First-principles data

Crystal	Space group	System	Functional	Result	measured
ε-InSe	P-6m2	+1.2% uniaxial strain along [11-20]	HSE06+D3	computed smallest direct gap 1.127 eV; strain energy Es 0.778 meV per atom; stress along the uniaxial loading direction (positive for tension) 0.699 GPa	unstrained InSe (P-6m2): band gap 1.31 eV (4 K, near-band-edge photoluminescence peak)
Sr2Cu2MgO2Se2	I4/mmm	-	r²SCAN	computed smallest direct gap 1.713 eV	-
cinnabar (HgS)	P3221	biaxially strained by -1.5% in the (11-20) plane	r2SCANh	computed smallest direct gap 2.483 eV	unstrained HgS (α (cinnabar, hexagonal), P3121): band gap 2.0 eV
HfSeS4	P2/m	-	r²SCAN	computed smallest direct gap 1.430 eV	-
C4H4N8O2	P21/c	+1.2% uniaxial strain along [001]	HISS	computed smallest direct gap 4.148 eV	-
KCd2Mg2As3	R-3m	-	r²SCAN	computed smallest direct gap 0.248 eV	-
C2N2Te	Cmce	at 3 GPa	PBE0-1/3	computed smallest direct gap 5.365 eV	-
In2Al4As5Bi	P3m1	biaxially strained by -0.75% in the (0001) plane	r2SCANh	computed smallest direct gap 0.725 eV	-
Sc2AlInS6	Cm	in the Sc2AlInSe6 lattice	HSE06+D3(BJ)	computed smallest direct gap 2.344 eV	-
Rb3NbO8	I-42m	in the K3NbO8 lattice	r²SCAN	computed smallest direct gap 3.624 eV	-
MgZn3Se4	Cm	-	HSE06	computed smallest direct gap 2.557 eV	-
ZnSi2O5	C2/c	-	evGW0@PBEsol	computed smallest direct gap 6.668 eV	-
C4H4Cl2	P-1	at 6 GPa	evGW@r2SCAN	computed smallest direct gap 4.583 eV	-
Au2ZnSiSeTe3	P1	-	TPSSh	computed smallest direct gap 1.280 eV	-
gamma-Si3N4	-	+3% (111) biaxial strain, out-of-plane dimension fixed	LDA	computed smallest direct gap 2.614 eV	unstrained Si3N4 (Fd-3m): band gap 5.05 eV
C6I6	P21/c	-0.75% biaxial strain in the (001) plane	HSE06+D3	computed smallest direct gap 2.161 eV	-